| compound | symmetry | method | remark | result | lab value |
|---|---|---|---|---|---|
| ordered Ga0.5Al0.5Sb | C2/m | HLE16 | - | electron band mass 0.06 mₑ | - |
| SiGe | P-4m2 | DFT-PBEsol | without LO-TO splitting | highest Γ-point phonon frequency 472 cm⁻¹ | Si0.5Ge0.5 (diamond-type random alloy, Fd-3m): highest zone-centre phonon = 490 cm⁻¹ (film, 300 K, Raman scattering) |